First-principles data

TiO₂ (anatase), ε_[001] = -0.75%, uniaxial by PET-OMat-S (machine-learned potential) → energy relative to the unstrained cell 0.235 meV/atom, uniaxial stress, positive in tension -0.859 GPa
Cs3KRb2Cl3Br3 [Cmm2], +1.2% biaxial strain in the (010) plane by HSE06@PBE → calculated smallest direct gap 5.335 eV
GdGa [#63], biaxially strained by +0.5% in the (001) plane by PBEsol → lattice constant a 4.280 Å, lattice constant b 10.96 Å, lattice constant c 4.068 Å, density 7.903 g/cm³, mean distance to the nearest neighbour 2.815 Å, shortest distance from Gd to its first shell of neighbours 3.048 Å [observed: GdGa (Cmcm): a = 4.345, b = 11.019, c = 4.108 Å (polycrystal, 295 K, powder X-ray diffraction, on the paper's own axes)]
W₂Ti [#139] by SevenNet-0 (machine-learned potential) → formation energy -0.28 eV per atom